Simulation summary

Within GGA-PBEsol, tetragonal Zn4FeMn (#123) (+0.8% uniaxial strain along [100]) is found to have a wavenumber of the lowest-lying optical phonon at the Brillouin zone centre (negative if imaginary) of 75.27 cm^-1.
tetragonal Sc4YLa3Sb4 (#107) (+1.8% shear strain between [001] and [100]) was studied in HISS, where its average DOS within approximately ±0.4 eV of the Fermi level equals 0.615 states/eV per atom, its energy relative to the unstrained structure equals 1.103 meV/atom and its σ_shear equals 0.711 GPa.
BaScAgSe3 (Cmcm) was studied in optB86b-vdW (remark: doubtful: it includes the strain energy of another functional's geometry), where its formation energy equals -1.5 eV per atom.
Within LDA, tetragonal Al3CaSr2 (#123) (on the lattice of Sr2CaMg3) is found to have an average DOS within approximately ±0.2 eV of the Fermi level of 0.694 states/eV per atom.
cubic ZnAuHfMg (#216) was studied in LDA, where its bulk modulus B equals 136 GPa.
rhombohedral Si4GePt3 (#146) was studied in HSE, where its average DOS within approximately ±0.2 eV of the Fermi level equals 0.153 states/eV per atom.
Within GGA-PBEsol, B3 aluminium antimonide is found to have a mean atomic volume of 29 A^3/atom. Experiment gives it a volume of 28.86 Å³/atom (diffraction).
Within PET-MAD-S 1.6 (machine-learned potential), trigonal SrNa2S2 (#164) is found to have an isotropic shear modulus μ (Hill approximation) of 24.93 GPa, a VRH-averaged elastic modulus E of 62.01 GPa, an elastic stiffness constant C11 of 75.38 GPa, an elastic stiffness constant C12 of 25.21 GPa, an elastic stiffness constant C13 of 25.30 GPa and an elastic stiffness constant C33 of 61.87 GPa.
Within HSE, orthorhombic SnNbTi2 (#40) (on the lattice of Ti2VSn) is found to have a computed band gap of 0.0 eV.
Within HSE12s, SrCd2Bi2 (P-3m1) is found to have a computed band gap of 0.0 eV.
Within PET-MAD-S 1.6 (machine-learned potential), hexagonal Zn3RhZr3Ge2 (#189) is found to have a bulk modulus B of 130 GPa.
Within HSE, rhombohedral GaCdSbS (#160) is found to have a computed Eg (direct) of 0.886 eV.